Computed values

Calculations on wurtzite Si₀.₅Ge₀.₅ [#186] with GFN1-xTB (tight binding) yield a cell volume per atom of 23 Å^3/atom. Calculations on the (010) Al₆As₅P surface [#8] (thickness t = 12.1 Å) with DFT (PBE) yield a surface energy σ of 0.7 J/m². With DFT (PBEsol), we obtain for CrFeTe2 [P-3m1] a cell volume per atom of 18 Å^3/atom. With DFT (PBEsol), we obtain for the (112̄0) hexagonal O₃W surface [#191] (thickness t = 5.0 Å) (remark: doubtful: it includes the strain energy of another functional's geometry) a surface energy σ of 2.0 J/m². With HSE06 hybrid DFT, we obtain for TiO2 [I-42d] a theoretical VBM–CBM gap of 4.9 eV. In experiments on TiO2 (phase not stated), the band gap is 3.1 eV (298 K). With r2SCAN meta-GGA, we obtain for Al₃NiPd₂Y₃ [#174] a formation energy of -0.8 eV per atom. With DFT (PBEsol), we obtain for the (001) surface of Hf2TiN3 [Immm] (18.7 Å film) a nearest-neighbor distance averaged over all atoms of 2.158 Å, an extent of the slab's atomic coordinates along the surface normal of 16.99 Å and a minimum interatomic distance of 2.046 Å. Calculations on S₆Sn₂V [#12] with PBE+D3(BJ) yield a formation energy of -0.6 eV per atom. With MACE-MPA-0+D3(BJ) (machine-learned potential), we obtain for O₆SnSr₂Ti [#123] a formation energy of -2.9 eV per atom. Calculations on the (010) surface of TiSi [Cmmm] (10.3 Å film) with DFT (PBE) (remark: doubtful: it includes the strain energy of another functional's geometry) yield a surface energy σ of 1.2 J/m². Calculations on AlB₃In₂N₆ [#8] with DFT (PBE) (remark: doubtful: it includes the strain energy of another functional's geometry) yield an enthalpy of mixing ΔH_mix from the Cm end members AlBN₂ and InBN₂ of 8.505 meV atom⁻¹. With PBE+D3(BJ), we obtain for an ultrathin sheet of CaCdI₄ [#10] (layer count 4) a nearest-neighbor distance averaged over all atoms of 3.037 Å, a thickness t measured between outermost atomic centres of 24.32 Å and a mean interlayer distance of 6.905 Å. With DFT (PBE), we obtain for the (100) surface of orthorhombic ZnGeN2 [Pna21] (8.3 Å film) a surface energy σ of 1.5 J/m². With DFT (PBEsol), we obtain for CFe₃In [#221] an a of 3.814 Å. Calculations on a V_Mo⁰ center (site 3 of 3) in ordered W₀.₂₅Mo₀.₇₅S₂ [#25] (supercell of 24 atoms) with PBE+D3(BJ) (remark: doubtful: the moment doesn't fit the electron count, so bands are partly filled on this k-mesh) yield a net spin magnetization integrated over the cell of 1.811 μ_B and a maximum local spin moment of 0.245 μ_B. With DFT (PBEsol), we obtain for an ultrathin sheet of Ge₂S₇SeSn₂ (remark: doubtful) a hole effective mass (harmonic mean over directions) of 0.399 m_e. Calculations on a sheet of TaS2 [R-3m] (3 layers) with PBE+D3(BJ) (remark: doubtful: the differences between the cells may be largely numerical noise or rounding) yield an electronic DOS in a window of about ±0.2 eV centered on the Fermi energy of 0.482 states/eV per atom. Calculations on AlGaO₃ [#155] with mBJ yield a theoretical width of the largest electronic gap close to E_F of 5.646 eV and a theoretical energy gap between occupied and unoccupied states of 5.646 eV. Experiment gives AlGaO3 (alloy, R-3c) a band gap of 6.45 eV (film, XPS energy-loss onset). Calculations on the (100) Cu₂Pd₅ surface [#12] (thickness t = 16.4 Å) with DFT (PBEsol) yield an electronic DOS in a window of about ±0.2 eV centered on the Fermi energy of 1.300 states/eV per atom. Calculations on TiBr3Cl [C2] with DFT-LDA (remark: doubtful: it includes the strain energy of another functional's geometry) yield an enthalpy of mixing ΔH_mix from the C2/c end members TiCl₄ and TiBr₄ of 2.377 meV atom⁻¹. Calculations on a neutral P interstitial in Mg3P2 [P-3m1] (30-atom cell) with DFT (PBEsol) yield a theoretical energy gap between occupied and unoccupied states of 0.000 eV. Calculations on GeMg₄N₈Si₂Sn [#1] with SevenNet-0 (machine-learned potential) yield a formation energy of -0.8 eV per atom. With r2SCAN meta-GGA, we obtain for a sheet of SnSSe [P21/m] (1 layer) a VBM depth below vacuum of 6.5 eV. Calculations on a Cd_Zn center in Al₃C₃Zn [#160] (x_Cd = 25%) with DFT (PBE) (remark: doubtful) yield an electronic DOS in a window of about ±0.4 eV centered on the Fermi energy of 0.394 states/eV per atom. Calculations on a Ptᵢ⁰ center in Pt₂S₂SeTe [#156] (24-atom supercell, referenced to the pure elements) with PET-OMAD-S (machine-learned potential) (remark: doubtful: it includes the strain energy of another functional's geometry) yield a defect formation enthalpy ΔH_f of 1.5 eV. Calculations on the (110) Al₂GaP₄Sc surface [#123] (thickness t = 7.7 Å) with DFT-LDA yield a work function φ of 4.9 eV. With DFT (PBE), we obtain for the (111) L12 Al₃Hf surface (thickness t = 11.7 Å) a work function φ of 4.4 eV. Calculations on the (112̄0) AsGaIn₂N₂ surface [#156] (thickness t = 5.4 Å) with PBE+D3(BJ) yield a VBM depth below vacuum of 4.7 eV. Calculations on the (110) cubic double perovskite Ba₂O₆TaY surface (thickness t = 12.0 Å) with DFT (PBE) yield a theoretical E_g^dir of 2.371 eV. When bulk Ba2O6TaY (Fm-3m) is measured, the band gap is 4.6 eV (powder, diffuse reflectance). Calculations on the (100) surface of MnP-type WP [Pnma] (11.4 Å film) with DFT-LDA yield a work function φ of 5.2 eV. Calculations on a V_Al⁰ center (site 1 of 3) in ordered In₀.₂₅Al₀.₇₅N [#8] (supercell of 32 atoms) with DFT (PBEsol) yield an average outward breathing displacement of the defect's nearest neighbours of 0.283 Å and a greatest distance moved by any host atom of 0.345 Å. Calculations on the (110) Al₄CoRh₂Ru surface [#99] (thickness t = 6.2 Å) with DFT (PBEsol) yield a work function φ of 4.9 eV.